At the r²SCAN level, wurtzite CdSe (P63mc) shows a volume of 28.9 Å³/atom. Experiment gives it a volume of 28.05 Å³/atom (diffraction). At the MS2 level, tetragonal La$_{10}$OSe$_{14}$ (I4$_{1}$/acd) shows a lattice constant a of 15.891 Å and a lattice constant c of 21.014 Å. Measurements on it find a = 15.888, c = 21.014 Å (153 K, diffraction). At the revPBE level, tetragonal SnF$_{4}$ (I4/mmm) (remark: it relaxed far from the starting structure) shows a lattice constant a of 4.200 Å and a lattice constant c of 11.905 Å. In experiments on it, a = 4.05, c = 7.93 Å (diffraction). According to r2SCAN+D4, A15 Cr$_{3}$Si has a bulk modulus of 161 GPa. At the PBEsol level, cubanite (CuFe$_{2}$S$_{3}$) (remark: it relaxed far from the starting structure) shows a bulk modulus of 65 GPa. Measurements on it find a bulk modulus of 55 GPa (orthorhombic cubanite, single crystal, 300 K, single-crystal XRD compression). According to r2SCAN, harmonic, wolframite-type MgWO$_{4}$ (P2/c) (remark: without LO-TO splitting) has a top optical phonon of 921 cm-1. When it is measured, the highest zone-centre phonon is 916.8 cm⁻¹ (wolframite, single crystal, Raman scattering). According to HSE06, carlinite (Tl$_{2}$S) (geometry from r2SCAN plus rVV10 nonlocal correlation) has a theoretical band gap of 1.35 eV. In experiments on it, the band gap is 1.12 eV (anti-CdI2-type superstructure, optical absorption). At the RPBE level, fluorite-type BaF$_{2}$ shows a TO phonon at Γ of 141 cm⁻¹. In experiments on it, the zone-centre TO phonon is 189 cm⁻¹ (infrared absorption maximum). At the PBE level, TlCr5Se8 (C2/m) shows a lattice constant a of 18.668 Å, a lattice constant b of 3.665 Å, a lattice constant c of 8.991 Å and a cell angle β of 104.57 degrees. Experimentally, it has a = 18.699, b = 3.594, c = 8.942 Å (diffraction, on the paper's own axes). According to SCAN, hexagonal Pt$_{2}$B (P6$_{3}$/mmc) has an energy of formation of -0.23 eV/atom. At the BLYP level, orthorhombic TlHgCl$_{3}$ (Pnma) (remark: it relaxed far from the starting structure) shows a volume of 38.9 Å³/atom. According to r2SCAN0, CrF2 (P21/c) has a theoretical least direct gap of 5.08 eV.